Computed values

- LaScSi$_3$ (space group Cmcm): r²SCAN+rVV10 bulk modulus K 96 GPa
- Ba$_2$SrI$_6$ (space group P$\bar{6}$2m): r²SCAN+rVV10 bulk modulus K 28 GPa
- LaPdP (space group P6$_3$/mmc): r²SCAN bulk modulus K 109 GPa
- Sc2RuAu (space group Fm-3m): r²SCAN+rVV10 bulk modulus K 142 GPa
- WZn$_3$ (space group Pm$\bar{3}$m): r²SCAN bulk modulus K 166 GPa
- Hg$_2$NpO$_4$ (space group P$\bar{1}$): r²SCAN+rVV10 bulk modulus K 55 GPa
- Ni$_2$HfSi (space group Pnma): GGA-PBEsol bulk modulus K 196 GPa
- Hf$_2$MnIr (space group Fm$\bar{3}$m): r²SCAN bulk modulus K 203 GPa
- Sc$_4$SiS$_2$ (space group R$\bar{3}$m): r²SCAN+rVV10 bulk modulus K 80 GPa
- AgHg$_2$InTe$_4$ (space group I$\bar{4}$2m): GGA-PBEsol bulk modulus K 43 GPa
- Ca$_2$Ni$_6$As$_5$ (space group C2/m): r²SCAN bulk modulus K 97 GPa
- CaTiO3 (space group R-3): r²SCAN+U bulk modulus K 151 GPa [lab value: CaTiO3 (orthorhombic perovskite, Pnma): bulk modulus 170.9 GPa (single crystal, single-crystal XRD equation of state)]
- Cu$_2$GeSe$_2$S (space group Imm2): r²SCAN+rVV10 bulk modulus K 75 GPa
- BaSr$_2$(AsO$_4$)$_2$ (space group R$\bar{3}$m): r²SCAN bulk modulus K 87 GPa
- TmLuOs (space group Pnma): r²SCAN bulk modulus K 103 GPa
- Zn5SeS4 (space group I-4): r²SCAN bulk modulus K 76 GPa
- Zn$_2$MnO$_4$ (space group Pbam): r²SCAN bulk modulus K 155 GPa
- FeAlSi$_2$ (space group Cmcm): GGA-PBEsol bulk modulus K 163 GPa
- Hf$_2$Cr$_2$C$_3$ (space group C2/m): r²SCAN bulk modulus K 194 GPa
- La$_2$IrZn$_3$ (space group Cm): r²SCAN bulk modulus K 73 GPa
- Co16SiO3(CO3)15 (space group R32): r²SCAN+U bulk modulus K 132 GPa
- WRh$_7$ (space group C2/m): r²SCAN bulk modulus K 289 GPa
- NiIr$_7$N$_{16}$ (space group P1): r²SCAN bulk modulus K 343 GPa
- BaHf(PO4)2 (space group C2/m): r²SCAN bulk modulus K 63 GPa
- Ti$_2$SiC MAX phase: r²SCAN bulk modulus K 174 GPa
- ScTcGe2 (space group Immm): r²SCAN bulk modulus K 149 GPa
- Sr$_2$TaO$_3$N (space group Immm): r²SCAN bulk modulus K 148 GPa
- Ba$_2$CuS$_3$ (space group Immm): r²SCAN bulk modulus K 50 GPa
- PdPtBi2 (space group P-3m1): r²SCAN+rVV10 bulk modulus K 114 GPa
- trigonal iridium ditelluride: r²SCAN+rVV10 bulk modulus K 64 GPa [lab value: bulk modulus 126 GPa]
- Mg$_3$Hg$_{12}$FeS$_{16}$ (space group I$\bar{4}$3m): r²SCAN+rVV10 bulk modulus K 62 GPa
- Tl$_2$PbZrSe$_4$ (space group C2/c): r²SCAN bulk modulus K 40 GPa